Simulation summary

Crystal  Space group  Case  Functional  Remark  Result  experimental value
ZnFeSe2  P-4m2, No. 115  -2% uniaxial strain along [001]  rev-vdW-DF2  -  total magnetic moment per atom 0.0 Bohr magnetons per atom  -
ordered WGe0.5Si1.5  Cmmm, No. 65  -  PBEsol  -  distance from tungsten to the furthest atom in its first coordination sphere 2.663 Å  -
Fe2Co2PdPtMnNi  R3m, No. 160  -  optB86b-vdW  -  total magnetic moment per atom 1.7 Bohr magnetons per atom  -
MoSSe  P63mc, No. 186  -  PBE0@PBE  -  theoretical minimum direct band gap 2.782 eV  -
tetragonal Mg2TiO4  -  -1.5% biaxial strain in the (001) plane  AM05  -  average volume per atom 11 Å3/atom  -
Tl2Pb2CrO6  I4/mmm, No. 139  on the lattice of Tl2Pb2CuO6  PBE  doubtful  highest spin moment of any atom 1.406 μB  -
Ge2SiN4  Cc, No. 9  +1.5% biaxial strain in the (001) plane, other dimensions held  PBEsol  doubtful  energy difference ΔE with respect to the unstrained lattice 7.590 meV/atom  -
AlGa3N4  Cc  -  PET-OMAD-S (machine-learned potential)  -  average volume per atom 11 Å3/atom  -
colquiriite-type LiSrAlF6  -  on the lattice of LiCaAlF6  PBE  -  theoretical Eg 7.8 eV  unstrained LiSrAlF6 (P-31c): optical gap = 10.4 eV (optical absorption edge)
ordered Si0.5Ge0.5  Amm2, No. 38  +2.4% biaxial strain in the (100) plane, other dimensions held  Tersoff (force field)  -  lowest ω_opt(Γ) (< 0 if imaginary) 125.6 1/cm  -
Cu3Sb  Pmmn, No. 59  on the lattice of Ni3Sb  AM05  -  near-Fermi-level density of states (DOS, window half-width ≈ 0.2 eV) 0.154 states/eV per atom  -
Mg3Zr2O7  Cmc21, No. 36  -  r2SCAN  doubtful  hole effective mass (harmonic mean over directions) 2.691 m_e  -
MnCoNi6  Pmm2, No. 25  -  PBE  -  average volume per atom 11 Å3/atom  -
spinel CdIn2Se4  Fd-3m, No. 227  -  PBE  doubtful: the gap is so narrow that the bands may be crossed or inverted  theoretical Eg 0.0 eV  CdIn2Se4 (α, P-42m): band gap = 1.61 eV (83 K, indirect, photoconductivity)
Ga2TeS  R-3m  -1% biaxial strain in the (10-10) plane  LDA  -  average volume per atom 21 Å3/atom  -
In2GeSiO7  Cm, No. 8  -  LDA  -  theoretical Eg 2.5 eV  -
MnFePtNi  Pmmm  -  rSCAN  doubtful  average Fermi velocity 4.638 10⁵ m/s  -
HP3-SiS2  -  -  r2SCAN  -  low-frequency dielectric constant 7  -
AuGaTe2  P4/mmm, No. 123  P4/mmm order with 50% unlike pairs  PBE  doubtful  total energy with respect to the P4/nmm-ordered phase -2.957 meV/atom  -
ScAlN2  R-3m  +3.6% biaxial strain in the (10-10) plane  PBE  -  unit cell dimension a 3.037 Å; lattice constant c 30.86 Å; D_calc 3.941 g/cc; mean NN distance 2.107 Å; shortest bond length from Al to its first coordination sphere 2.044 Å; distance from aluminum to the furthest atom in its first coordination sphere 2.200 Å  -
wurtzite GaAs  P63mc  -  PBEsol  without LO-TO splitting  maximum zone-center phonon frequency (no LO-TO splitting) 263 1/cm  GaAs (P63mc): highest zone-centre phonon = 267 cm⁻¹ (nanostructure, Raman scattering at room temperature)
Sn2NBr  -  sheet, +1.6% uniaxial strain in its plane, at right angles to a shortest lattice vector, other dimensions held  PBE  -  energy difference ΔE with respect to the unstrained lattice 0.486 meV/atom; uniaxial stress (tension positive) 0.600 N/m  -
zinc-blende InSb  F-43m, No. 216  -  PW91  -  VRH shear modulus G 19.99 GPa; E_Hill 50.93 GPa; C11 55.58 GPa; C12 28.57 GPa; C44 25.99 GPa; νH 0.274  shear modulus = 23 GPa (isotropic average), Young's modulus = 61.9 GPa (zincblende, isotropic polycrystal average), C11 = 67.2 GPa (zincblende, 298 K), C12 = 36.6 GPa (single crystal), C44 = 30.2 GPa (cubic, single crystal, 298 K), Poisson's ratio = 0.27 (sphalerite)
CaAl2HfO6  R32, No. 155  -  PBEsol  -  unit cell dimension a 5.218 Å; lattice constant c 12.51 Å; D_calc 6.222 g/cc; mean NN distance 1.935 Å; shortest bond length from O to its first coordination sphere 1.858 Å; distance from oxygen to the furthest atom in its first coordination sphere 2.042 Å  -